DFT results

With DFT (LDA), we obtain for CaCuCN (P4/nmm) (remark: doubtful: it includes the strain energy of another functional's geometry) a formation energy of -0.45 eV/atom.
With hybrid DFT (HSE06), we obtain for GeBi2Se4 (R3m) a computed smallest direct gap of 0.495 eV and a hole mass (harmonic mean over directions) of 0.365 m_e.
Calculations on Pd5Sn (C2/m) (ε_biax = -3% in the (010) plane) with DFT (PBEsol) (remark: without LO-TO splitting) yield a highest zone-center phonon frequency of 232 cm-1.
With hybrid DFT (HSE06), we obtain for Zr2Si2TeSe (P4mm) (-2% biaxial strain in the (110) plane) a computed band gap of 0.00 eV.
With DFT (PBEsol), we obtain for Ba3OTe2 (P-3m1) a mean electron effective mass of 0.38 m_e.
Experimentally, Au (P63/mmc) has a volume of 17.77 Å³/atom (diffraction). Calculations on hcp Au (P63/mmc) with DFT (r2SCAN) yield a volume of 17.6 Å³/atom.
With PET-MAD-S 1.6 (machine-learned potential), we obtain for NbRuBi (F-43m) a longitudinal speed of sound in a polycrystal of 4.619 km/s, a transverse speed of sound in a polycrystal of 2.132 km/s and an elastic Debye temperature of 261.3 K.
With DFT (r2SCAN), we obtain for MgSnSbBi (R3m) (remark: without LO-TO splitting) a highest zone-center phonon frequency of 268 cm-1.
With hybrid DFT (HSE06), we obtain for Mo3Ag (P2/m) a density of states within about 0.2 eV of the Fermi level of 0.521 states/eV per atom and a mean Fermi velocity of 4.544 10⁵ m/s.
Calculations on InGa3As2SbP (Pm) with DFT (LDA) yield a volume of 24.2 Å³/atom.
With DFT (PBEsol), we obtain for Na2AgPO4 (I-42m) an elastic constant C13 of 50.01 GPa, an elastic constant C33 of 86.39 GPa, an elastic constant C44 of 24.17 GPa, a Poisson's ratio (Hill average) of 0.355, a longitudinal speed of sound in a polycrystal of 5.011 km/s and a transverse speed of sound in a polycrystal of 2.373 km/s.
With hybrid DFT (HSE06), we obtain for Ag2CdO4 (I41/a) a computed band gap of 2.12 eV.
With r2SCAN+D3(BJ), we obtain for TiMoS4 (Pm) a lattice constant a of 5.683 Å, a lattice constant b of 3.221 Å, a lattice constant c of 6.252 Å, a density of 4.133 g/cm³, a mean distance to the nearest neighbour of 2.400 Å and a mean distance from Ti to its 6 nearest neighbours of 2.424 Å.
When unstrained MgTe (P63mc) is measured, the volume is 33.00 Å³/atom (diffraction). With DFT (r2SCAN), we obtain for MgTe (Fm-3m) (+4.5% biaxial strain in the (111) plane) a volume of 28.0 Å³/atom.
With PET-OMat-S (machine-learned potential), we obtain for Li4AgI5 (R3m) an elastic constant C44 of 4.15 GPa, a Poisson's ratio (Hill average) of 0.370, a longitudinal speed of sound in a polycrystal of 2.443 km/s, a transverse speed of sound in a polycrystal of 1.108 km/s and an elastic Debye temperature of 114.8 K.
With PET-MAD-S 1.6 (machine-learned potential), we obtain for TlIn4Cl2Br3 (C2/m) a shear modulus (Hill average) of 4.20 GPa, a Young's modulus (Hill average) of 11.71 GPa, a highest zone-centre vibration of the computed cell of 124.2 cm⁻¹, a Poisson's ratio (Hill average) of 0.394, a longitudinal speed of sound in a polycrystal of 2.269 km/s and a transverse speed of sound in a polycrystal of 0.948 km/s.
With r2SCAN+D3(BJ), we obtain for Sr2TeI2 (P-3m1) (ε_biax = +2% in the (0001) plane) an energy relative to the unstrained cell of 3.753 meV/atom and a mean in-plane stress, positive in tension of 0.698 GPa.
Calculations on Ga2NP (P-4m2) with DFT (PBEsol) yield a lowest optical phonon at the zone centre (negative if imaginary) of 84.17 cm⁻¹.
With DFT (PBEsol), we obtain for HgSc2Se2Te2 (C2) ((001) plane strained biaxially by +3%, remaining dimensions unchanged) a lowest optical phonon at the zone centre (negative if imaginary) of 22.91 cm⁻¹, a mean electronic relative permittivity of 8.131 and a long-wavelength refractive index (mean over directions) of 2.852.
Calculations on ordered LaZn1.5Cd0.5 (P-6m2) with rSCAN (remark: doubtful: it includes the strain energy of another functional's geometry) yield a formation energy of -0.36 eV/atom.
Calculations on W3Zn2CdAl6 (Fmmm) with optB88-vdW yield a density of states within about 0.4 eV of the Fermi level of 0.137 states/eV per atom and an energy of mixing from WZnAl2 and WCdAl2 in the I4/mmm structure of 11.91 meV/atom.
With BEEF-vdW, we obtain for La2Pd2ZnHgGa4 (C222) a formation energy of -0.57 eV/atom.
With DFT (PBEsol), we obtain for Li3HF2 (Immm) an elastic Debye temperature of 796.0 K.
Calculations on AlB2-type MgB2 (P6/mmm) with r2SCAN+SOC yield a resistivity times mean free path, ρλ (along c) of 11.01 10⁻¹⁶ Ω m².
With DFT (r2SCAN), we obtain for CuNbO3 (C2/m) (ε_biax = +3% in the (100) plane) a lowest optical phonon at the zone centre (negative if imaginary) of 39.88 cm⁻¹.
With SOGGA, we obtain for MoNiSi (Imma) a formation energy of -0.62 eV/atom.
With MACE-MPA-0 (machine-learned potential), we obtain for Pt3Pd3Ge2Si (Amm2) a lowest optical phonon at the zone centre (negative if imaginary) of 52.85 cm⁻¹.
With DFT (PBEsol), we obtain for PdAgSn4 (P4/mmm) a volume of 23.5 Å³/atom.
With PBEsol+U, we obtain for EuOH (R-3m) (ε_biax = -4.5% in the (0001) plane) a largest spin moment on one atom of 5.957 μB.
Experiment gives unstrained V (Im-3m) a plasma energy of 5.16 eV (Drude fit by eye to infrared optical constants) and a plasma energy of 4.9 eV (295 K, Drude fit). With TASK, we obtain for V (Im-3m) (+0.75% uniaxial strain along [111]) a mean Fermi velocity of 4.322 10⁵ m/s, a Drude plasma energy (mean over directions) of 8.373 eV, a Drude plasma energy (in the basal plane) of 8.339 eV, a Drude plasma energy (along c) of 8.438 eV, a resistivity times mean free path, ρλ (mean over directions) of 3.535 10⁻¹⁶ Ω m² and a resistivity times mean free path, ρλ (in the basal plane) of 3.566 10⁻¹⁶ Ω m².
Calculations on Ca8SnGeP2 (I4/mmm) with AM05 yield a computed band gap of 0.00 eV.
Calculations on CdZn3Se3Te (Pmm2) (under uniaxial strain of +2.4% in the [010] direction) with DFT (r2SCAN) yield an energy relative to the unstrained cell of 2.966 meV/atom and a uniaxial stress, positive in tension of 1.531 GPa.